Calculated properties

Task: estimate the GGA-PBEsol result for Cu2 Mg1 Sn1 Te4 (space group I-42m, No. 121).
Answer: calculated band gap 0.07 eV

Q: What does r2SCAN+rVV10 give for Ac1 P1 (space group P6_3/mmc, No. 194)?
A: The E_form is -1.49 eV per atom.

Task: estimate the r²SCAN result for Rb2Mg2S3 (space group C2/m).
Answer: volume 27.7 Å^3/atom

Q: What does r2SCAN+U give for Fe9O10 (space group P-1)?
A: The energy of the FM state above the lowest magnetic order (collinear or noncollinear) is 50 meV per magnetic atom.

Task: estimate the r2SCAN+U result for CdFe2O4 spinel ferrite.
Answer: ρ 5.75 g/cm3 and signed distance to the hull of all other phases (positive above) 15 meV atom⁻¹
In experiments on CdFe2O4 (Fd-3m), the density is 5.76 g/cm³ (spinel, X-ray density).

Q: What does r²SCAN give for Si1 Ta1 Ti1 (space group Fddd, No. 70)?
A: The volume is 15.8 Å^3/atom.

Task: estimate the r²SCAN result for K3Ga2As2 (space group Immm).
Answer: elastic shear modulus 15.3 GPa and Young's modulus 38 GPa

Task: estimate the r²SCAN result for the (110) Bi1 O4 Y1 surface (space group P2/c, No. 13).
Answer: specific surface energy 1.02 J/m2

Task: estimate the r²SCAN result for CaFeOSe (space group Cmc21).
Answer: elastic shear modulus 31 GPa and Young's modulus 80 GPa

Q: What does HSE06 give for B4 Cr1 Y1 (space group Pbam, No. 55)?
A: The calculated band gap is 0.00 eV.
Experiment gives it a band gap of 0.17 eV.

Task: estimate the r²SCAN result for Ru.
Answer: net magnetic moment μ 0.00 μB/atom

Task: estimate the AFQMC on cohesion (with the RPA's size correction) result for Mg1 O1.
Answer: AFQMC cohesive energy 5.18 eV per atom and relative correlation contribution to the cohesive energy 30 %
In experiments on it, the cohesive energy is 1000 kJ/mol (enthalpy of atomization).